Compound; Symmetry; System; expt.; Functional; Remark; Highest zone-center phonon [cm-1]
AlBAs2; R3m; -; -; DFT-PBEsol; without LO-TO splitting; 633
InSb; -; +2% uniaxial strain along [110]; unstrained InSb (zinc blende, F-43m): highest zone-centre phonon = 180 cm⁻¹ (Raman spectroscopy); PET-OMAD-S+D3(BJ) (machine-learned potential); without LO-TO splitting; 183
ordered Ge0.2Si0.8; I-4m2; at 0.5 GPa; -; DFT-r2SCAN; without LO-TO splitting; 505
PdIn; Pm-3m; -; -; PET-MAD-S 1.6 (machine-learned potential); without LO-TO splitting; 133
2H-VSe2; P6_3/mmc; -; -; HSE06+D3(BJ); without LO-TO splitting; 391
SnO2; Pnma; on the lattice of PbO2; unstrained SnO2 (rutile, P42/mnm): highest zone-centre phonon = 779.5 cm⁻¹ (powder, 80 K, Raman spectroscopy); SevenNet-0 (machine-learned potential); without LO-TO splitting; 557
NiPtPd8Bi2; C2/m; at 4.5 GPa; -; DFT-r2SCAN; without LO-TO splitting; 208
Zr2N2Te; P6_3/mmc; -; -; DFT-r2SCAN; without LO-TO splitting; 599